[PBE] Hf5CN4 [R-3m], (0001) in-plane biaxial strain of -0.8%: lattice parameter a = 3.199 angstrom, length of lattice vector c = 39.71 angstrom, calculated density = 13.60 g/cm³, average distance from each atom to its closest neighbor = 2.260 angstrom, smallest first-neighbour distance of hafnium = 2.255 angstrom, distance from Hf to its farthest first-shell neighbor = 2.312 angstrom
[PBE] La2Y2Lu2O9 [P3m1], uniaxially strained by +1.2% along [0001]: effective mass of electrons = 1.93 m_0
[PBE+D3(BJ)] InGa3S4 [P3m1], +3% uniaxial strain along [1-100], other dimensions held: average distance from each atom to its closest neighbor = 2.412 angstrom, smallest first-neighbour distance of gallium = 2.382 angstrom, distance from Ga to its farthest first-shell neighbor = 2.623 angstrom
[PET-MAD-S 1.6+D3(BJ) (machine-learned potential)] Al2Ga4P3As3 [P1], uniaxially strained by -1% along [010]: atomic volume = 21 A^3/atom
[PBEsol] Pb2Hg2SeTe3 [Pm]: atomic volume = 33 A^3/atom
[PBEsol] Pd3Au2NiSn2 [Pmm2]: atomic volume = 16 A^3/atom
[r2SCAN] Ag2VAlO4 [Imma]: maximum spin magnetic moment on a single atom = 1.880 μ_B
[PBEsol] Mg2HfSnO6 [P4/mmm]: calculated density = 5.675 g/cm³, average distance from each atom to its closest neighbor = 2.162 angstrom, lattice parameter a = 4.024 angstrom, length of lattice vector c = 7.983 angstrom, Mg-site bond length averaged over the 12 nearest neighbours = 2.838 angstrom
[PBE] Al5NP4 [Imm2], +1.6% uniaxial strain along [010], other dimensions held: calculated energy band gap = 0.6 eV
[PBEsol] Pb3HfNb2O9 [Cmmm], (001) in-plane biaxial strain of -2%: density of states within about 0.4 eV of the Fermi energy = 0.302 states/eV per atom, strain energy = 14.53 meV/atom, avg. in-plane stress (+ = tension) = -8.815 GPa
[HSE06@PBE] ordered Si1.5Ge1.5N4 [C2]: calculated energy band gap = 4.5 eV
[LDA] Cs2RbTaO8 [I-42m], +3% biaxial strain in the (001) plane, other dimensions held: calculated energy band gap = 3.4 eV
[GFN1-xTB (tight binding)] PbSi4C5 [R3m]: harmonic mean of the directional hole effective masses = 1.483 m_0
[PW91+SOC] Zn2PBr, isolated sheet (remark: doubtful): ionization energy = 4.2 eV
[EAM (force field)] PdPt2Ni [Pmmm]: atomic volume = 14 A^3/atom
[LAK] wurtzite MgTe: atomic volume = 35 A^3/atom; vs observed: volume 32.42 Å³/atom (diffraction)